Computed values

In3P2Bi (space group I-4m2, tetragonal) by DFT-PBEsol -> V/N 29.1 Å³ per atom
Al4NP3 (space group Amm2, orthorhombic) by DFT-r2SCAN -> V/N 17.5 Å³ per atom
κ-Co3AlC (space group Pm-3m, cubic) by DFT-PBEsol -> V/N 10.0 Å³ per atom
FeIr4 (space group R-3m, rhombohedral) by SevenNet-l3i5 (machine-learned potential) -> V/N 13.8 Å³ per atom
TiVS2Te2 (space group P-6m2) by rVV10 -> V/N 22.7 Å³ per atom
WGe2 (space group I4/mmm), +1% biaxial strain in the (001) plane by DFT-HSE06 -> V/N 15.2 Å³ per atom
wurtzite ZnTe (space group P63mc), -0.75% biaxial strain in the (10-10) plane by bond-order (force field) -> V/N 27.2 Å³ per atom; vs experiment: unstrained ZnTe (P63mc): volume 27.59 Å³/atom (diffraction)
CuAgCdSiS2Te2 (space group C2) by HISS -> V/N 24.9 Å³ per atom
Ba2PtAgN (space group P4/mmm, tetragonal) by SOGGA -> V/N 24.5 Å³ per atom
YNiLiSi2 (space group I-4m2) by DFT-r2SCAN -> V/N 15.5 Å³ per atom
ZrIrPtZn (space group I-4m2) by PET-OMat-S (machine-learned potential) -> V/N 16.2 Å³ per atom
MgZr3N (space group Pmmm), -3.6% biaxial strain in the (100) plane by HISS -> V/N 17.9 Å³ per atom